Compound & Space group & Case & Method & Remark & Net magnetic moment [μB/atom] & measured \\
\hline
FeCo2Si & Fm-3m & - & PBE & - & 1.40 & saturation moment per atom 1.49 μB \\
ZnAgMn2 & P4/mmm & - & revTPSS & not the ground state & 1.81 & - \\
Mn2NdSi2 & I4/mmm & - & PBEsol & - & 1.31 & saturation moment per atom 1.03 μB (ThCr2Si2 type, powder, 4.2 K, at 20 kOe, Faraday method) \\
TiKS2 & R-3m & +3% biaxial strain in the (11-20) plane & PBE & - & 0.25 & - \\
MnHg2F4 & Pbam & - & PBE+U & - & 0.00 & - \\
Cr5Te8 & C2/m & +2% biaxial strain in the (001) plane & LDA & - & 0.63 & unstrained CrTe1.6 (alloy, C2/m): saturation moment per atom 0.9231 μB (saturation magnetization) \\
NiAs-type CrTe & P63/mmc & - & r2SCAN & not the ground state & 0.00 & saturation moment per atom 1.25 μB \\
Ba2CoMoO6 & Fm-3m & +2% biaxial strain in the (001) plane & SCAN & - & 0.30 & - \\
rhenium(VI) chloride & R-3 & - & r2SCAN & - & 0.14 & - \\
CoMn & P4/mmm & -3% biaxial strain in the (110) plane & r2SCAN & - & 2.36 & - \\
Co3SrO4 & Pm-3m & - & PBE & - & 1.12 & - \\
MoVSSe3 & P3m1 & on the lattice of TaMoSSe3 & LDA & - & 0.11 & - \\
Ga2Mn2In2O9 & Pbam & - & r2SCAN & - & 0.40 & - \\
Pb3Fe2Ge4O14 & P321 & - & r2SCAN & - & 0.00 & - \\
Ca2MnVO5 & Ima2 & - & PBE+U & - & 0.67 & - \\
CuMnO2 & P-1 & -1.2% biaxial strain in the (100) plane & vdW-DF-cx & - & 0.00 & - \\
Gd4Sc5Ag5Ge8 & Immm & - & PBE+U & - & 1.39 & - \\
Zn6Ni6Lu & P6/mmm & - & PBE & - & 0.00 & - \\
NiAs-type ferrous sulfide & - & on the lattice of FeSe & SCAN & - & 1.78 & - \\
NiPt5Co10 & Pm & - & r2SCAN+rVV10 & - & 1.38 & - \\
L12-ordered Fe3Pt & - & - & PBE & - & 2.13 & saturation moment per atom 2.2 μB (Cu3Au (L1_2) type, ordered, extrapolated to 0 K, magnetization) \\
CaMnAsBi & I4/mmm & +1.5% biaxial strain in the (001) plane & r2SCAN & - & 0.00 & - \\
β-Fe2PO5 & I41/amd & +1.6% uniaxial strain along [001], other dimensions held & r2SCAN & - & 0.00 & - \\
C14 Ni3Ta2Si & - & - & PBE & - & 0.00 & - \\
Fe4LuB3O10 & Cm & - & r2SCAN & - & 0.00 & - \\
ordered PdCoGe0.5Si0.5 & P-6m2 & on the lattice of Pd2Ir2GeSi & PBE & - & 0.44 & - \\
Ti2TaCN2 & P3m1 & - & LDA & - & 0.00 & - \\
Cr2TiGe6 & C222 & -3% biaxial strain in the (001) plane & BLYP & - & 0.23 & - \\
MgMnF4 & Cmmm & +3% uniaxial strain along [010], other dimensions held & RPBE & - & 0.83 & - \\
Fe2NaF6 & P42/mnm & - & PBE+U & - & 0.00 & - \\
Zn5Pr & P6/mmm & - & PBE & - & 0.40 & - \\
CoCu & P3m1 & on the lattice of CoAl & PBEsol & - & 0.86 & - \\